## PtPd3Ge4 in Pm
SevenNet-l3i5 (machine-learned potential) results
Hill shear modulus: 23.83 GPa
Young's modulus (Voigt–Reuss–Hill average): 66.87 GPa
VRH Poisson's ratio: 0.403
polycrystalline P-wave velocity: 3.837 km s⁻¹
shear sound speed (polycrystalline): 1.548 km s⁻¹
Debye temperature from elastic wave velocities: 203.8 K

## Ti-W-Co-Al compound Ti2W2CoAl7 in Imm2
EAM (force field) results
Hill shear modulus: 27.79 GPa
Young's modulus (Voigt–Reuss–Hill average): 76.55 GPa
VRH Poisson's ratio: 0.377
polycrystalline P-wave velocity: 4.855 km s⁻¹
shear sound speed (polycrystalline): 2.156 km s⁻¹
Debye temperature from elastic wave velocities: 284.8 K

## W-Ir-Rh compound W6IrRh in Pm-3
MACE-MPA-0 (machine-learned potential) results
Hill shear modulus: 105.2 GPa
Young's modulus (Voigt–Reuss–Hill average): 286.6 GPa
single-crystal elastic constant C11: 540.6 GPa
single-crystal elastic constant C12: 249.4 GPa
single-crystal elastic constant C44: 84.47 GPa
VRH Poisson's ratio: 0.362

## B2OTi3 in C2/c
SevenNet-0 (machine-learned potential) results
Hill shear modulus: 108.8 GPa
Young's modulus (Voigt–Reuss–Hill average): 278.9 GPa
maximum phonon frequency at Γ (simulation cell): 648.9 cm^-1
energy relative to the ordered C2/m structure: 44.07 meV atom⁻¹
VRH Poisson's ratio: 0.282
polycrystalline P-wave velocity: 8.859 km s⁻¹

## GePbS2 in P4/mmm
DFT-PBEsol results
Hill shear modulus: 38.85 GPa
Young's modulus (Voigt–Reuss–Hill average): 97.11 GPa
single-crystal elastic constant C11: 113.8 GPa
single-crystal elastic constant C12: 66.31 GPa
single-crystal elastic constant C13: 13.37 GPa
single-crystal elastic constant C33: 168.6 GPa

## ScIn2S4 in Imma
MACE-MPA-0 (machine-learned potential) results
Hill shear modulus: 15.56 GPa
Young's modulus (Voigt–Reuss–Hill average): 42.11 GPa
VRH Poisson's ratio: 0.353
polycrystalline P-wave velocity: 4.117 km s⁻¹
shear sound speed (polycrystalline): 1.963 km s⁻¹
Debye temperature from elastic wave velocities: 229.0 K

## Y-Cu compound YCu in Cmcm
PET-OMat-S (machine-learned potential) results
Hill shear modulus: 14.30 GPa
Young's modulus (Voigt–Reuss–Hill average): 39.93 GPa
VRH Poisson's ratio: 0.396
polycrystalline P-wave velocity: 3.753 km s⁻¹
shear sound speed (polycrystalline): 1.558 km s⁻¹
Debye temperature from elastic wave velocities: 188.8 K
lab value: YCu (Pm-3m): Poisson's ratio = 0.3 (from measured elastic constants); YCu (Pnma): Debye temperature = 260 K (calorimetric, calorimetry 2-80 K)

## 3R-tungsten disulphide
r2SCAN+rVV10 results
Hill shear modulus: 42.05 GPa
Young's modulus (Voigt–Reuss–Hill average): 102.5 GPa
relative energy vs. the 2H polytype: 1.06 meV atom⁻¹
VRH Poisson's ratio: 0.219
lab value: WS2 (P63/mmc): Young's modulus = 302.4 GPa (monolayer)

## AsCuGe2HgP3 in P1
PET-OMat-S (machine-learned potential) results
Hill shear modulus: 29.92 GPa
Young's modulus (Voigt–Reuss–Hill average): 78.50 GPa
VRH Poisson's ratio: 0.312
polycrystalline P-wave velocity: 4.454 km s⁻¹
shear sound speed (polycrystalline): 2.330 km s⁻¹
Debye temperature from elastic wave velocities: 278.0 K

## Mg3S2Te in P63mc
SevenNet-0 (machine-learned potential) results
Hill shear modulus: 16.12 GPa
Young's modulus (Voigt–Reuss–Hill average): 43.08 GPa
single-crystal elastic constant C11: 68.87 GPa
single-crystal elastic constant C12: 35.56 GPa
single-crystal elastic constant C13: 30.97 GPa
single-crystal elastic constant C33: 62.48 GPa

## ordered BaMo0.5W0.5O3 in Fm-3m
MACE-MPA-0 (machine-learned potential) results
Hill shear modulus: 50.48 GPa
Young's modulus (Voigt–Reuss–Hill average): 135.3 GPa
single-crystal elastic constant C11: 202.9 GPa
single-crystal elastic constant C12: 110.2 GPa
single-crystal elastic constant C44: 53.45 GPa
VRH Poisson's ratio: 0.340

## Fe-Co-Pt-Ni compound Fe2Co2Pt4Ni5 in Cm
PET-OMat-S (machine-learned potential) results
Hill shear modulus: 76.72 GPa
Young's modulus (Voigt–Reuss–Hill average): 200.8 GPa
VRH Poisson's ratio: 0.309
polycrystalline P-wave velocity: 4.593 km s⁻¹
shear sound speed (polycrystalline): 2.415 km s⁻¹
Debye temperature from elastic wave velocities: 345.0 K

## ordered Al0.125In0.375Ga0.5As0.75Sb0.25 in Pm
PET-OMAD-S (machine-learned potential) results
Hill shear modulus: 28.33 GPa
Young's modulus (Voigt–Reuss–Hill average): 72.58 GPa
VRH Poisson's ratio: 0.281
Vickers hardness H_V from an empirical formula: 4.278 GPa
polycrystalline P-wave velocity: 4.182 km s⁻¹
shear sound speed (polycrystalline): 2.309 km s⁻¹

## NbAs (niobium monoarsenide) in I41md, on the lattice of NbP
DFT-r2SCAN results
Hill shear modulus: 113.1 GPa
Young's modulus (Voigt–Reuss–Hill average): 295.9 GPa
single-crystal elastic constant C11: 402.8 GPa
single-crystal elastic constant C12: 229.4 GPa
single-crystal elastic constant C13: 191.7 GPa
single-crystal elastic constant C33: 315.5 GPa

## Pt-Cu-Ga compound Pt2Cu3Ga2 in R3m
PET-OMAD-S (machine-learned potential) results
Hill shear modulus: 46.94 GPa
Young's modulus (Voigt–Reuss–Hill average): 127.8 GPa
single-crystal elastic constant C11: 212.3 GPa
single-crystal elastic constant C12: 128.8 GPa
single-crystal elastic constant C13: 107.6 GPa
single-crystal elastic constant C33: 270.6 GPa

## Pd-Pt-Au-Zn compound PdPtAuZn in I4/mmm
PET-OMAD-S (machine-learned potential) results
Hill shear modulus: 48.50 GPa
Young's modulus (Voigt–Reuss–Hill average): 133.7 GPa
single-crystal elastic constant C11: 237.2 GPa
single-crystal elastic constant C12: 136.0 GPa
single-crystal elastic constant C13: 171.0 GPa
single-crystal elastic constant C33: 212.1 GPa

## W2CoPt in Pmmm, on the lattice of W2IrPt
MACE-MPA-0 (machine-learned potential) results
Hill shear modulus: 111.3 GPa
Young's modulus (Voigt–Reuss–Hill average): 280.4 GPa
VRH Poisson's ratio: 0.260
polycrystalline P-wave velocity: 4.513 km s⁻¹
shear sound speed (polycrystalline): 2.571 km s⁻¹
Debye temperature from elastic wave velocities: 342.5 K

## La2Pd4Ga3Si in P-4m2
SevenNet-0 (machine-learned potential) results
Hill shear modulus: 15.25 GPa
Young's modulus (Voigt–Reuss–Hill average): 43.51 GPa
single-crystal elastic constant C11: 117.5 GPa
single-crystal elastic constant C12: 76.20 GPa
single-crystal elastic constant C13: 95.75 GPa
single-crystal elastic constant C33: 130.7 GPa

## InSeS in C2/m
PET-MAD-S 1.6+D3(BJ) (machine-learned potential) results
Hill shear modulus: 23.91 GPa
Young's modulus (Voigt–Reuss–Hill average): 61.15 GPa
VRH Poisson's ratio: 0.279

## Cs4In4Po3Te in Cm
PET-MAD-S 1.6 (machine-learned potential) results
Hill shear modulus: 9.44 GPa
Young's modulus (Voigt–Reuss–Hill average): 23.96 GPa
VRH Poisson's ratio: 0.269
polycrystalline P-wave velocity: 2.337 km s⁻¹
shear sound speed (polycrystalline): 1.313 km s⁻¹
Debye temperature from elastic wave velocities: 123.1 K

## Co-Ag compound CoAg2 in I4/mmm
MACE-MPA-0 (machine-learned potential) results
Hill shear modulus: 38.97 GPa
Young's modulus (Voigt–Reuss–Hill average): 104.3 GPa
single-crystal elastic constant C11: 199.4 GPa
single-crystal elastic constant C12: 54.95 GPa
single-crystal elastic constant C13: 86.97 GPa
single-crystal elastic constant C33: 123.1 GPa

## Sc-Ag-Cu compound Sc2AgCu2 in I4/mmm
PET-MAD-S 1.6 (machine-learned potential) results
Hill shear modulus: 34.71 GPa
Young's modulus (Voigt–Reuss–Hill average): 92.03 GPa
single-crystal elastic constant C11: 113.1 GPa
single-crystal elastic constant C12: 76.17 GPa
single-crystal elastic constant C13: 75.90 GPa
single-crystal elastic constant C33: 109.3 GPa

## Ta-Mo-Al-Ni compound Ta2Mo8AlNi in P-1
EAM (force field) results
Hill shear modulus: 89.25 GPa
Young's modulus (Voigt–Reuss–Hill average): 232.6 GPa
VRH Poisson's ratio: 0.303
polycrystalline P-wave velocity: 5.448 km s⁻¹
shear sound speed (polycrystalline): 2.896 km s⁻¹
Debye temperature from elastic wave velocities: 383.9 K

## Ba-Ag-In-Al compound Ba2AgIn4Al3 in P-4m2
PET-OMat-S (machine-learned potential) results
Hill shear modulus: 10.08 GPa
Young's modulus (Voigt–Reuss–Hill average): 27.97 GPa
single-crystal elastic constant C11: 63.28 GPa
single-crystal elastic constant C12: 21.73 GPa
single-crystal elastic constant C13: 34.49 GPa
single-crystal elastic constant C33: 67.22 GPa

## Rh-Co-Ni-Ga compound RhCo3Ni2Ga6 in I4/mmm
MACE-MPA-0 (machine-learned potential) results
Hill shear modulus: 49.23 GPa
Young's modulus (Voigt–Reuss–Hill average): 134.4 GPa
single-crystal elastic constant C11: 254.7 GPa
single-crystal elastic constant C12: 97.22 GPa
single-crystal elastic constant C13: 148.0 GPa
single-crystal elastic constant C33: 194.8 GPa

## RbAuC2 in P4/mmm
DFT-r2SCAN results
Hill shear modulus: 16.96 GPa
Young's modulus (Voigt–Reuss–Hill average): 44.00 GPa
single-crystal elastic constant C11: 26.35 GPa
single-crystal elastic constant C12: 15.41 GPa
single-crystal elastic constant C13: 0.55 GPa

## Ta-Mo-Ir-Co compound TaMo3Ir2Co2 in Fmm2
PET-OMat-S (machine-learned potential) results
Hill shear modulus: 103.0 GPa
Young's modulus (Voigt–Reuss–Hill average): 272.3 GPa
VRH Poisson's ratio: 0.322
polycrystalline P-wave velocity: 5.283 km s⁻¹
shear sound speed (polycrystalline): 2.705 km s⁻¹
Debye temperature from elastic wave velocities: 371.4 K

## ordered Cd0.2Zn0.8S0.4Se0.6 in I-4m2
PET-OMat-S (machine-learned potential) results
Hill shear modulus: 25.80 GPa
Young's modulus (Voigt–Reuss–Hill average): 67.34 GPa
single-crystal elastic constant C11: 98.49 GPa
single-crystal elastic constant C12: 26.79 GPa
single-crystal elastic constant C13: 46.87 GPa
single-crystal elastic constant C33: 80.38 GPa

## ordered AgInS1.5Te0.5 in C2
DFT-r2SCAN results
Hill shear modulus: 14.67 GPa
Young's modulus (Voigt–Reuss–Hill average): 40.26 GPa
VRH Poisson's ratio: 0.372
polycrystalline P-wave velocity: 3.719 km s⁻¹
shear sound speed (polycrystalline): 1.678 km s⁻¹

## Ir-Ag-Ni-Al compound IrAgNi2Al4 in R-3m
PET-OMat-S (machine-learned potential) results
Hill shear modulus: 57.23 GPa
Young's modulus (Voigt–Reuss–Hill average): 152.8 GPa
single-crystal elastic constant C11: 253.6 GPa
single-crystal elastic constant C12: 118.5 GPa
single-crystal elastic constant C13: 98.36 GPa
single-crystal elastic constant C33: 250.8 GPa

## CaRhCoP2 in I-4m2
PET-OMat-S (machine-learned potential) results
Hill shear modulus: 65.09 GPa
Young's modulus (Voigt–Reuss–Hill average): 163.6 GPa
single-crystal elastic constant C11: 198.3 GPa
single-crystal elastic constant C12: 55.29 GPa
single-crystal elastic constant C13: 80.17 GPa
single-crystal elastic constant C33: 178.8 GPa

## Zn2STe in I-42d
DFT-r2SCAN results
Hill shear modulus: 30.09 GPa
Young's modulus (Voigt–Reuss–Hill average): 77.69 GPa
single-crystal elastic constant C11: 87.15 GPa
single-crystal elastic constant C12: 48.65 GPa
single-crystal elastic constant C13: 49.74 GPa